Simulation summary

At the r2SCAN meta-GGA level, YOsH6 in I-4m2 shows a cell volume per atom of 10.4 A^3/atom.
At the r2SCAN meta-GGA level, TaH in P6222 shows a cell volume per atom of 10.3 A^3/atom.
At the HSE06+D3 level, InBr in Fm-3m shows a cell volume per atom of 38.1 A^3/atom. Experiment gives InBr (Cmcm) a volume of 32.67 Å³/atom (diffraction).
According to r2SCAN+rVV10, SrLa2GeSe2 in I4mm has a cell volume per atom of 29.7 A^3/atom.
According to r2SCAN+rVV10, Cs2AgGeBr4Cl2 in P-3m1 has a cell volume per atom of 31.0 A^3/atom.
At the r2SCAN meta-GGA level, BaCdTi2O6 in R-3 shows a cell volume per atom of 13.0 A^3/atom.
At the r2SCAN+rVV10 level, SnS2 in Ibam shows a cell volume per atom of 29.0 A^3/atom.
According to HSE06 hybrid DFT, Li2CaSbH in P4/mmm has a cell volume per atom of 18.2 A^3/atom.